compound  space group  case  expt.  functional  remark  result
Y5Bi4S  I4/m, No. 87  (110)-oriented surface, d_slab = 13.6 Å  -  PBEsol  doubtful  D(E) averaged from about 0.2 eV below to about 0.2 eV above EF 0.289 states/eV per atom
AgInSn3  C2/m  -  -  HSE06  doubtful: it includes the strain energy of another functional's geometry  formation enthalpy 0.12 eV/atom
LaFe2Si  R-3m, No. 166  -  -  PBEsol+DMFT  -  computed band gap 0.00 eV
Nb4W3Mo2  P-3m1  (10-10) surface, 7.8 Å film  -  r²SCAN+SOC  doubtful  D(E) averaged from about 0.2 eV below to about 0.2 eV above EF 0.872 states/eV per atom
Be2Hf  P6/mmm, No. 191  (11-20)-oriented surface, d_slab = 9.4 Å  -  LDA  doubtful: it includes the strain energy of another functional's geometry  specific surface energy 2.79 J m⁻²
Zr2PtSi2  Immm, No. 71  neutral antisite Zr on the Si sublattice, pure-element reservoirs, 35-atom supercell  -  r²SCAN+SOC  doubtful: it includes the strain energy of another functional's geometry  formation enthalpy 3.50 eV
Ag3PS4  Pmn21  Co substituting for P, 1 in 4  undoped Ag3PS4 (Pmn21): optical gap 2.43 eV (at room temperature, by diffuse reflectance)  HSE06  doubtful  computed width of the largest electronic gap close to EF 1.004 eV
KLi2As  Pmmn  (100) surface, 8.9 Å film  -  HSE06  -  computed lowest direct band-gap energy E_dir 1.797 eV
BaAu2O2  I4_1/amd, No. 141  neutral H interstitial, pure-element reservoirs, 30-atom supercell  -  SevenNet-l3i5 (machine-learned potential)  -  formation enthalpy 0.12 eV
TiGeO4  Pmmm  Cl substituting for O (next to 1 Ge and 2 Ti), 1 in 24  -  r²SCAN+rVV10  -  total spin magnetic moment of the cell 1 μB; largest single-site spin moment (m_max) 0.395 μB
Ga4As3Sb  I-42m  neutral Sb vacancy, 40-atom cell  GaAs0.75Sb0.25 (alloy, F-43m): band gap 1.08 eV (film, 300 K, photoemission)  HISS  -  computed width of the largest electronic gap close to EF 1.012 eV; computed electronic gap between occupied and empty levels 0.000 eV; total spin magnetic moment of the cell 1 μB; largest single-site spin moment (m_max) 0.070 μB
Pd3NiZn2  Cmmm  (010) surface, 19.0 Å film  -  HISS  doubtful  spin polarisation of the electronic states near the Fermi level -0.37 %
TaTe4 (tantalum tetratelluride)  C2/c, No. 15  Ta-site Rh, substituted fraction x = 1/6  -  LDA  doubtful: it includes the strain energy of another functional's geometry  energy of substitution 1.95 eV
MgPd2Cu  C2/m  Li substituting for Cu, 1 in 8  -  PBEsol  -  relative variation of the volume per atom -0.055 %
PtPd6Ag2  C2/m  -  -  EAM (force field)  -  minimum optical phonon frequency ω_min at the Γ point (imaginary modes negative) 71.59 cm-1
Ba2ZrCrO6  I4/mmm, No. 139  neutral Cr interstitial, 30-atom host supercell  -  r2SCAN  -  D(E) averaged from about 0.4 eV below to about 0.4 eV above EF 0.241 states/eV per atom; spin polarisation of the electronic states near the Fermi level 100 %; total spin magnetic moment of the cell 12 μB